cubic boron phosphide, +3% equibiaxial strain in (001), other strain components zero by GGA-PBEsol (remark: without LO-TO splitting) -> highest Γ-point phonon frequency 765 1/cm; vs measured: unstrained BP (zinc blende, F-43m): highest zone-centre phonon = 794 cm⁻¹ (300 K, Raman scattering)